Compound & Symmetry & System & Method & Remark & Result & measured \\
\hline
CoPdSi4 & P4/mmm & - & GGA-PBE & - & mean density of states in a window of roughly ±0.4 eV centred on E_F 0.244 states/eV per atom & - \\
Sn4Se5S3 & Cm & two-dimensional structure, 2-layer stack & r2SCAN+D3(BJ)-ATM & doubtful & CBM depth below vacuum 5.26 eV & - \\
Al2Ga3PAs4(11-20) surface & R3m & film thickness 4.0 Å & PBE+D3(BJ) & - & IP 5.38 eV & - \\
NiFeB & Ima2 & - & SevenNet-0 (machine-learned potential) & - & lowest zone-centre optic mode frequency (negative when imaginary) -259.0 1/cm & - \\
NiCoB(110) surface & Fmmm & film thickness 7.1 Å & GGA-PBEsol & - & average nearest-neighbour interatomic distance 2.018 angstrom; slab thickness between the outermost nuclei 6.345 angstrom; minimum distance between any two atoms 1.972 angstrom & - \\
Cu2BrCl & P-4m2 & - & GFN1-xTB (tight binding) & - & V/N 22.6 Å³ per atom & - \\
CuLaO2 & - & film with its surfaces parallel to the (11-20) planes, film thickness ~8 Å & HSEsol & - & theoretical E_g (direct) 3.622 eV & - \\
PbSn3Se4 & Pm-3m & substitutional Cu impurity at the Sn site (CuSn), 1 in every 12 substituted & r2SCAN+rVV10 & - & theoretical gap between the highest occupied and lowest unoccupied levels 0.000 eV & - \\
W3MoSi8 & Immm & - & GGA-PBE & - & lattice parameter along the a axis 4.563 angstrom; b lattice parameter 7.869 angstrom; c lattice constant 9.127 angstrom & - \\
Bi3SbTe6 & Pm & two-dimensional structure, 2-layer stack & rev-vdW-DF2 & - & theoretical band gap 0.48 eV & - \\
cadmium germanium nitride & P3m1 & - & PET-OMAD-S (machine-learned potential) & - & formation energy per atom 0.20 eV/atom & - \\
zirconium titanate(100) surface & Pmma & film thickness 7.8 Å & GGA-PBEsol & - & E_surf 0.76 J/m² & - \\
SnMgNa2(10-10) surface & P63/mmc & film thickness 4.3 Å & GGA-PBE & - & E_surf 0.51 J/m² & - \\
4H-SnS2 & P63mc & sheet, 5 layers & PBE+D3(BJ) & - & average nearest-neighbour interatomic distance 2.580 angstrom; distance between the outermost atomic planes 26.32 angstrom; average spacing between neighboring layers 5.840 angstrom & - \\
InAl3 & Pm-3m & - & r²SCAN & - & theoretical density 4.396 g/cm3; average nearest-neighbour interatomic distance 2.968 angstrom; lattice parameter along the a axis 4.197 angstrom; average distance from Al to its 12 nearest neighbors 2.968 angstrom; average distance from In to its 12 nearest neighbors 2.968 angstrom & - \\
GaInSb2 & P3m1 & - & GGA-PBEsol & - & lattice parameter along the a axis 4.472 angstrom; c lattice constant 21.91 angstrom & - \\
NiRbKO2 & Cmcm & - & HSE & - & theoretical band gap 3.79 eV & - \\
Al3GaN4 & P-43m & neutral Ga vacancy defect (VGa), 32-atom host supercell & DFT-LDA & - & theoretical widest band gap in the vicinity of the Fermi level 2.702 eV; theoretical gap between the highest occupied and lowest unoccupied levels 0.583 eV & Al0.75Ga0.25N (alloy, wurtzite, P63mc): band gap 5.25 eV (film, 300 K, deep-UV photoluminescence) \\
hcp metallic silver & - & - & WC & - & theoretical band gap 0.00 eV & Ag (Fm-3m): band gap 0 eV (a metal, no gap) \\
LaKCl4 & R-3m & neutral Cl vacancy defect (VCl) (10-fold site), 24-atom host supercell & HSE06@PBE & - & theoretical widest band gap in the vicinity of the Fermi level 5.349 eV; theoretical gap between the highest occupied and lowest unoccupied levels 1.415 eV; total spin moment m_s of the cell 1 μ_B; largest on-site spin moment 0.104 μ_B & - \\
B20 GaPt(001) surface & - & film thickness 9.9 Å & GGA-PBE & - & work function 4.59 eV & - \\
24H-cadmium diiodide & P3m1 & two-dimensional structure, 1L & r2SCAN+D3(BJ) & - & CBM depth below vacuum 3.74 eV & - \\
orthorhombic lanthanum orthotantalate(010) surface & - & film thickness 15.0 Å & vdW-DF-C09 & - & CBM depth below vacuum 2.90 eV & - \\
Ga2AgCuSe4 & I-4 & substitutional Pb impurity at the Cu site (PbCu), 1 in every 4 substituted & r²SCAN & - & lattice parameter along the a axis 5.913 angstrom; c lattice constant 11.26 angstrom; average nearest-neighbor distance at the 4-coordinate dopant site 2.893 angstrom; ΔV_atom/V_atom 5.448 % & - \\